crystal  space group  system  observed  functional  remark  result
ordered Mg0.2Cd0.4Zn0.4O  Cm  -  -  DFT (LDA)  doubtful: it includes the strain energy of another functional's geometry  formation enthalpy -1.74 eV atom⁻¹
Sn3MoS6Se2  C2/m  -  -  SCAN+rVV10  -  density of electronic states g(E) within roughly 0.4 eV on either side of the Fermi level 0.465 states/eV per atom
AuNi2Ta2  P4/mbm  -  -  SevenNet-l3i5 (machine-learned potential)  -  formation enthalpy -0.32 eV atom⁻¹
TaSeS  R3m  ordered, space group R3m, 25% unlike pairs  -  DFT (LDA)  -  density of electronic states g(E) within roughly 0.4 eV on either side of the Fermi level 0.661 states/eV per atom
carbon disulfide  P42/mnm  biaxial ε∥ = +2.25%, (001) plane  unstrained CS2 (Cmce): highest zone-centre phonon = 1530 cm⁻¹ (ATR infrared)  HSE06+D3  without LO-TO splitting  maximum zone-center phonon frequency (no LO-TO splitting) 1555 1/cm
PtSnS2Te2  P2/m  -  -  rev-vdW-DF2  -  unit cell dimension a 5.749 Å; cell length b 3.931 Å; unit cell dimension c 6.668 Å; crystallographic density Dx 7.009 g/cc; mean nearest-neighbor separation 2.558 Å; β (conventional cell) 95.52 deg
GdMn2Si2  I4/mmm  +1.6% biaxial strain in the (001) plane  -  DFT-PBEsol  -  computed electronic band gap 0.00 eV
Cu3TlSe2  C2/m  biaxial ε∥ = +1.5%, (001) plane  -  DFT-HSE06  -  computed direct gap Eg,dir 1.145 eV; elastic strain energy 1.382 meV atom⁻¹; average in-plane stress (tensile positive) 0.737 GPa
osmium hexafluoride  R-3  -  -  vdW-DF2  -  computed electronic band gap 0.00 eV
CaBa2S3  P-3m1  -  -  vdW-DF-cx  -  C33 81.16 GPa; C44 40.23 GPa; Poisson's ratio from the Hill-averaged bulk and shear moduli 0.256; longitudinal wave velocity of the polycrystalline aggregate 4.746 km s⁻¹; vt (polycrystal) 2.717 km s⁻¹; θD from elastic constants 292.7 K
Al8Fe4Hf  I4/mmm  external pressure of 10 GPa  -  DFT-HSE06  -  density of electronic states g(E) within roughly 0.4 eV on either side of the Fermi level 0.291 states/eV per atom; spin polarisation of the electronic states near the Fermi level -7.83 %; largest on-site spin moment 2.220 μ_B
Co2ScC  P6222  external pressure of 5 GPa  -  DFT-r2SCAN  -  relative volume change -2.273 %
AlPt6Cr  P4/mmm  -  -  MACE-MPA-0 (machine-learned potential)  -  average volume per atom 15.1 Å³/atom
Ga2Cu3Pd3  Pmmm  -  -  DFT (LDA)  -  average volume per atom 12.8 Å³/atom
wurtzite zinc sulphide  -  -  volume = 19.81 Å³/atom (diffraction)  DFT (LDA)  -  average volume per atom 18.6 Å³/atom
C3H2F6O4S2  P21  at 2 GPa  -  HSE06+D3  -  computed direct gap Eg,dir 7.189 eV
Hg3AsI3  Pm  -  -  DFT-r2SCAN  -  B0 15 GPa
CrAsSe  Pca21  ↑↑ spin arrangement  -  HLE17  -  magnetization M 1.00 μB per atom
C8H14O4  P1  biaxial ε∥ = +1%, (010) plane  -  r2SCAN0  -  computed direct gap Eg,dir 8.010 eV
BaMg2Ag3  P4/mmm  -  -  DFT-HSE06  -  lowest ω_opt(Γ) (< 0 if imaginary) 49.90 1/cm
TiBaAs2O8  C2/m  -  -  HSE06+BSE  -  electron–hole binding energy of the lowest direct excitonic state 1.180 eV; lowest bright exciton energy 3.679 eV; reflectance (589 nm) 10.70 %; RI at 589 nm 1.972
Cu3SrSi4O12  Im-3  -  -  PBEsol+SOC  -  magnetization M 0.15 μB per atom
Mo7Zr4Ge6  Im-3m  same cell size and shape as Zr4Co7Ge6  -  DFT-PBEsol  -  density of electronic states g(E) within roughly 0.4 eV on either side of the Fermi level 0.725 states/eV per atom
BTO  Amm2  under +4.5% shear between [010] and [100]  -  DFT-HSE06  doubtful  hole conductivity effective mass (directional harmonic mean) 1.408 m0